Mg$_{2}$HfZr$_{7}$Zn$_{2}$ (I4mm, no. 107), +2% uniaxial strain along [001]; r²SCAN; volume: 21.8 Å³/atom
Be$_{3}$SO$_{2}$ (Cmc2$_{1}$, no. 36); rVV10 (remark: doubtful); conduction-band effective mass: 0.75 mₑ
MgZn$_{2}$Al$_{2}$O$_{6}$ (R3m, no. 160); r2SCAN+D3(BJ); conduction-band effective mass: 0.33 mₑ
Ni3InSn2 (P6/mmm); SG4; calculated band-gap energy: 0.00 eV
Ca$_{2}$SF$_{2}$ (I4/mmm, no. 139); HSE06; volume: 16.6 Å³/atom
Zr$_{3}$Co$_{6}$AlIn$_{2}$ (Immm, no. 71); PET-OMat-S (machine-learned potential); volume: 15.0 Å³/atom
MgTi5 (P-6m2), at 10 GPa; HSE03; calculated band-gap energy: 0.00 eV
ordered BaSe$_{0.8}$Te$_{0.2}$ (Immm, no. 71); r²SCAN; lowest optical phonon frequency at Γ (imaginary shown as negative): 46.48 1/cm; mean phonon thermal conductivity κ$_{ph}$ at a temperature of 300 K: 4.194 W/mK; average κ$_{L}$ at 300 K (isotopically pure): 4.251 W/mK
BaCu$_{4}$As$_{2}$ (R$\bar{3}$m, no. 166); OFR2; heat of formation: -0.37 eV/atom
V$_{2}$FeW (P4/mmm, no. 123); WC; DOS within ~0.4 eV of E$_{F}$: 0.907 states/eV per atom; maximum zone-centre phonon frequency ω$_{max}$ of the modelled cell: 336.7 1/cm
Zr$_{3}$S$_{2}$Se$_{4}$ (P3m1, no. 156); rVV10; volume: 25.0 Å³/atom
NaLa$_{2}$FeO$_{6}$ (R$\bar{3}$, no. 148); r²SCAN (remark: doubtful: two programs disagree under PBEsol); calculated band-gap energy: 1.39 eV
1T-TaSe2 (P-3m1), -1% uniaxial strain along [1-100]; rev-vdW-DF2; lowest optical phonon frequency at Γ (imaginary shown as negative): 149.7 1/cm
rock-salt scandium monoselenide (Fm$\bar{3}$m, no. 225), -2% biaxial strain in the (001) plane; MACE-MPA-0 (machine-learned potential); volume: 19.6 Å³/atom; vs expt.: unstrained ScSe (Fm-3m): volume = 20.09 Å³/atom (diffraction)
Ti$_{3}$Ag$_{2}$NiGaAl$_{2}$ (Amm2, no. 38); PBEsol (remark: without LO-TO splitting); ω$_{max}$(Γ): 318 1/cm
ordered In$_{0.5}$Al$_{0.5}$N (P3m1, no. 156); GW (G₀W₀@PBE); calculated band-gap energy: 1.92 eV; vs expt.: In0.5Al0.5N (alloy, wurtzite, P63mc): optical gap = 2.56 eV (film, sputtered on sapphire, degenerate n-type 10^20-10^21 cm-3, Burstein-Moss shifted)
orthorhombic Y2Mn2FeCoGe4 (No. 21); optB88-vdW; DOS within ~0.2 eV of E$_{F}$: 0.566 states/eV per atom; spin polarisation of the electronic states near the Fermi level: -1.79 %; maximum local spin moment: 2.729 μ_B
Ga3PAs2 (I4/mmm), on the lattice of In3PAs2; r²SCAN; average distance from each atom to its closest neighbor: 2.532 angstrom; mean bond length between the Ga site and its 6 nearest neighbours: 2.815 angstrom
Pt5Pd (P4/mmm); HSE06; calculated band-gap energy: 0.00 eV
Mn$_{2}$FeGe (F$\bar{4}$3m, no. 216); HSE03; calculated band-gap energy: 0.00 eV
Cu2GaSbSe4 (I-42m); CAM-B3LYP; calculated minimum direct band gap: 3.516 eV
Ti4NbCo5 (P4/mmm), at 1.5 GPa; PBEsol; volume: 12.7 Å³/atom
ZnSc$_{2}$SeS$_{3}$ (Cm, no. 8); r²SCAN; lowest optical phonon frequency at Γ (imaginary shown as negative): 79.41 1/cm; mean high-frequency relative permittivity: 5.144; static refractive index n(0) averaged over directions: 2.268
In4PSb3 (P3m1); vdW-DF; calculated band-gap energy: 0.00 eV
CdCo$_{3}$O$_{4}$ (R3m, no. 160); r²SCAN (remark: not the ground state); heat of formation: -1.06 eV/atom
Nb$_{2}$Mn (I4/mcm, no. 140); OFR2; total magnetic moment per atom: 0.34 μB/atom
AgGaSTe (I2$_{1}$2$_{1}$2$_{1}$, no. 24); r²SCAN; volume: 25.7 Å³/atom
LiThNS (R$\bar{3}$m, no. 166), on the lattice of LiThNSe; HSE06; calculated band-gap energy: 2.78 eV
BaCu$_{2}$GeS$_{3}$Se (P1, no. 1), +1% biaxial strain in the (100) plane; PET-OMat-S (machine-learned potential) (remark: doubtful: this method may have relaxed the cell to another structure than the given one); mean in-plane stress (negative in compression): 0.436 GPa
AgCu$_{5}$ (P4/mmm, no. 123), +1.5% uniaxial strain along [110], other dimensions held; PET-OMAD-S (machine-learned potential) (remark: without LO-TO splitting); ω$_{max}$(Γ): 238 1/cm
antifluorite magnesium silicide, -2% biaxial strain in the (111) plane; HSE06; calculated minimum direct band gap: 2.570 eV; vs expt.: unstrained Mg2Si (fluorite, Fm-3m): smallest direct gap = 2.1 eV (Γ15 to Γ1 transition, from optical spectra)
HfW (Fd$\bar{3}$m, no. 227); LDA; heat of formation: 0.08 eV/atom